{"compound": "Fe5Pd2PtNi2", "space_group": "P4mm", "method": "PET-OMat-S (machine-learned potential)", "volume per atom [Å³ per atom]": 12.6}
{"compound": "BaSrHf₂O₆", "space_group": "P4/mmm", "system": "biaxially strained by +0.8% in the (110) plane", "method": "RPBE", "volume per atom [Å³ per atom]": 15.0}
{"compound": "ordered Zr₀.₂₅Ti₀.₇₅N", "space_group": "C2/m", "method": "LDA", "volume per atom [Å³ per atom]": 9.8}
{"compound": "Ti6CN5", "space_group": "C2/m", "system": "+0.75% biaxial strain in the (100) plane", "method": "GGA-PBEsol", "average DOS within approximately ±0.4 eV of the Fermi level [states/eV per atom]": 0.368}
{"compound": "GeSb₂SeTe₃", "system": "2D sheet", "method": "HSE06@PBE", "remark": "doubtful", "EA [eV]": 4.06}
{"compound": "Ba₃Sr₂Cr₅O₁₅", "space_group": "Cmmm", "method": "PBE+U", "maximum spin magnetic moment on a single atom [Bohr magnetons]": 2.220}
{"compound": "MgTi", "space_group": "R3̄m", "system": "lattice parameters set to MgHf values", "method": "LDA", "lowest zone-center optical phonon frequency (negative if imaginary) [cm-1]": 105.2}
{"compound": "Hf₃Zr₃C₂N₂", "space_group": "Pm", "system": "biaxially strained by -0.8% in the (010) plane", "method": "PET-OMAD-S (machine-learned potential)", "volume per atom [Å³ per atom]": 14.2}
{"compound": "HfMoS₄", "system": "2D sheet", "method": "r²SCAN", "remark": "doubtful", "maximum spin magnetic moment on a single atom [Bohr magnetons]": 1.522}
{"compound": "Zn2SSe", "space_group": "P-4m2", "method": "HSE06@PBE", "computed E_g [eV]": 2.68}
{"compound": "silica (SiO₂)", "space_group": "C2/c", "system": "ε_[100] = -1.5%, uniaxial", "method": "Tersoff (force field)", "volume per atom [Å³ per atom]": 16.1, "lab value": "unstrained SiO2 (P3121): volume 12.58 Å³/atom (diffraction)"}
{"compound": "Cu4GaTaO8", "space_group": "I-4m2", "method": "GGA-PBEsol", "calculated density [g/cm³]": 6.528, "mean nearest-neighbor separation [Å]": 1.879, "a [Å]": 5.632, "mean bond length between the Ta site and its 4 nearest neighbours [Å]": 1.862}
{"compound": "MgGe₂ZrO₅", "space_group": "P3m1", "method": "r2SCAN+rVV10", "remark": "without LO-TO splitting", "highest optical phonon frequency at Γ [cm-1]": 746}
{"compound": "R8 Ge", "space_group": "R-3", "system": "+2% biaxial strain in the (0001) plane", "method": "GGA-PBE", "remark": "doubtful", "average DOS within approximately ±0.2 eV of the Fermi level [states/eV per atom]": 0.149}
{"compound": "ZnSnS₂", "space_group": "Pm", "method": "MACE-MPA-0 (machine-learned potential)", "remark": "without LO-TO splitting", "highest optical phonon frequency at Γ [cm-1]": 282}
{"compound": "BiGa3Al2N6", "space_group": "P3m1", "method": "SCAN", "remark": "doubtful", "average DOS within approximately ±0.4 eV of the Fermi level [states/eV per atom]": 0.224}